When CdRb3I5 in I4/mcm is calculated with HSEsol, the calculated smallest direct gap is 3.77 eV, the calculated band gap including spin-orbit coupling is 3.47 eV, the crystal density is 4.27 g cm⁻³ and the energy above the convex hull of competing phases is 15 meV/atom. We ran HSE06 hybrid DFT on In2GeSiSe6 in P31m and found that its calculated smallest direct gap is 1.94 eV. When InCu2BSe4 in I-4 is calculated with HSE06 hybrid DFT, the calculated smallest direct gap is 1.77 eV, the calculated band gap including spin-orbit coupling is 1.68 eV, the crystal density is 5.67 g cm⁻³ and the energy above the convex hull of competing phases is 24 meV/atom. When Zn5Se4S in R3m is calculated with HSE06 hybrid DFT, the calculated smallest direct gap is 2.51 eV and the calculated band gap including spin-orbit coupling is 2.37 eV. As measured, ZnS0.2Se0.8 (P63mc) has a band gap of 2.84 eV (nanostructure, UV-vis absorption edge). When Mg4TeSe2S in P-4m2 is calculated with HSE06 hybrid DFT, the calculated smallest direct gap is 3.01 eV. When Mg5Te4S in I-4 is calculated with r²SCAN+rVV10, the calculated smallest direct gap is 3.05 eV. We ran HSE06 hybrid DFT on leiteite (ZnAs2O4) and found that its calculated smallest direct gap is 5.03 eV. When Mg2BaO3 in P-3m1 is calculated with HSE06 hybrid DFT, the calculated smallest direct gap is 3.09 eV. When TiK2O3 in Cmcm is calculated with HSE06 hybrid DFT, the calculated smallest direct gap is 5.19 eV. When Ho2VO8P in I-4m2 is calculated with HSE06 hybrid DFT (remark: 4f levels left out), the calculated smallest direct gap is 4.67 eV and the calculated band gap including spin-orbit coupling is 4.67 eV. We ran HSEsol on SnAu2HgTe2Se2 in C2 and found that its calculated smallest direct gap is 0.17 eV, its calculated band gap including spin-orbit coupling is 0.10 eV, its crystal density is 8.00 g cm⁻³ and its energy above the convex hull of competing phases is 84 meV/atom. We ran HSE06 hybrid DFT on Ga20La12O47Se in P1 and found that its calculated smallest direct gap is 3.56 eV, its calculated band gap including spin-orbit coupling is 3.54 eV, its crystal density is 6.26 g cm⁻³ and its energy above the convex hull of competing phases is 31 meV/atom.